| Crystal | Space group | Case | Method | Result | lab value |
|---|---|---|---|---|---|
| cubic GaS8V4 | - | - | revPBE+D3 | lattice constant a 9.460 Å | a = 9.665 Å (295 K, synchrotron powder X-ray diffraction) |
| L21 Fe2MnSi | - | - | rev-vdW-DF2 | spin moment per Fe atom 0.52 μB; spin moment per Mn atom 2.45 μB | ordered moment 2.3 μB (L2_1 full Heusler, for Mn, neutron diffraction) |
| GaTi2 | P63/mmc, hexagonal | - | BLYP | volume per atom 17 Å³ per atom | volume 16.15 Å³/atom (diffraction) |
| AuCdCsS2 | Cmme, orthorhombic | - | rVV10 | lattice constant a 6.657 Å; b lattice parameter 13.885 Å; c-axis length 6.213 Å | a = 6.583, b = 14.055, c = 6.037 Å (diffraction, on the paper's own axes) |
| baghdadite (Ca3O9Si2Zr) | - | - | HSE06 | static εr 12 | static permittivity 10.6 (ceramic, at microwave frequency) |
| CdCl2-type Cl2Co | - | - | r2SCANh | volume per atom 22 Å³ per atom | volume 21.09 Å³/atom (diffraction) |
| perovskite GdO3Sc | - | - | B3LYP | volume per atom 13 Å³ per atom | volume 12.47 Å³/atom (diffraction) |
| chalcopyrite GaLiTe2 | - | geometry optimized at the r²SCAN+rVV10 level | HISS | computed energy band gap 2.7 eV | band gap 2.31 eV (chalcopyrite) |
| brucite H2MgO2 | P-3m1, trigonal | - | r2SCAN, Reuss's bound, as under hydrostatic pressure | bulk elastic modulus 48 GPa | bulk modulus 39.6 GPa (brucite (CdI2-type, trigonal), 300 K, synchrotron powder X-ray diffraction under pressure) |
| BaEr2O5Zn | Pnma, orthorhombic | - | PBEsol | static εr 20 | static permittivity 16.3 (ceramic, at 9.9 GHz) |
| orpiment (As2S3) | P21/c, monoclinic | geometry optimized at the r²SCAN+rVV10 level | RPA | ΔHf -0.2 eV per atom | formation enthalpy -85.8 kJ/mol (α, orpiment, 298.15 K) |
| chalcopyrite ZnSnP2 | I-42d | - | vdW-DF3-opt2 | lattice constant a 5.661 Å; c-axis length 11.362 Å | a = 5.65, c = 11.3 Å (chalcopyrite, 298 K) |
| chromite (Cr2FeO4) | - | - | PBEsol | ΔHf -1.7 eV per atom | formation enthalpy -1444.7 kJ/mol (chromite, 298 K) |
| BaHgSe2 | Pmc21, orthorhombic | geometry optimized at the r²SCAN+rVV10 level | an optimally tuned hybrid with spin-orbit coupling | computed energy band gap 1.8 eV | band gap 1.56 eV (optical diffuse reflectance spectroscopy) |
| CdSe4SnTl2 | I-42m, tetragonal | - | r2SCAN, corrected for spin-orbit coupling | computed smallest direct gap 0.84 eV | band gap 1.39 eV (optical) |
| Na2WO4 | Fd-3m | - | HSE06 | computed smallest direct gap 6.68 eV | - |